First-principles data

[r²SCAN+D4] rhombohedral GeBr2 in #166: cell volume per atom = 29.8 A^3/atom [measured: GeBr2 (P21/c): volume 30.49 Å³/atom (diffraction)]
[r2SCAN meta-GGA] hexagonal Dy3Ga2Sn3 in #189: cell volume per atom = 24.4 A^3/atom
[HSE06 hybrid DFT] tetragonal ZrOS in #129: cell volume per atom = 13.6 A^3/atom [measured: ZrOS (P213): volume 15.40 Å³/atom (diffraction)]
[HSE06 hybrid DFT] triclinic La4Ga3AlO12 in #2: cell volume per atom = 11.5 A^3/atom
[r2SCAN meta-GGA] WSb2O6 in Pmn21: cell volume per atom = 14.4 A^3/atom [measured: WSb2O6 (P-1): volume 14.04 Å³/atom (295 K, diffraction)]
[r²SCAN+D4] HgGa2Te2 in R-3m: cell volume per atom = 31.8 A^3/atom
[DFT (PBEsol)] tetragonal Co3P in #129: cell volume per atom = 10.9 A^3/atom
[r2SCAN meta-GGA] hexagonal Ti5Ge3 in #193: cell volume per atom = 16.0 A^3/atom [measured: volume 16.06 Å³/atom (diffraction)]